First-principles data

Task: estimate the PET-OMAD-S (machine-learned potential) result for rock-salt ScN.
Answer: volume 11.1 Å³/atom
Measurements on it find a volume of 11.46 Å³/atom (diffraction).

Q: What does DFT-r2SCAN give for Al₃W in I4/mmm?
A: The density of states within about 0.2 eV of the Fermi level is 0.625 states/eV per atom and the mean Fermi velocity is 4.168 10⁵ m/s.

Task: estimate the MACE-MPA-0 (machine-learned potential) result for SrMgAl4 in F-43m.
Answer: lowest optical phonon at the zone centre (negative if imaginary) 131.2 cm⁻¹

Q: What does DFT-HSE06 give for CuRbF₆ in R-3 (using the RbAuF₆ cell parameters)?
A: The calculated band gap is 2.63 eV.